Janus SnSSe in P3m1, sheet, 5 layers; HSE06@PBE; theoretical E_gap 0.88 eV [observed: SnSSe (alloy, P-3m1): band gap = 1.59 eV (nanostructure, diffuse reflectance)]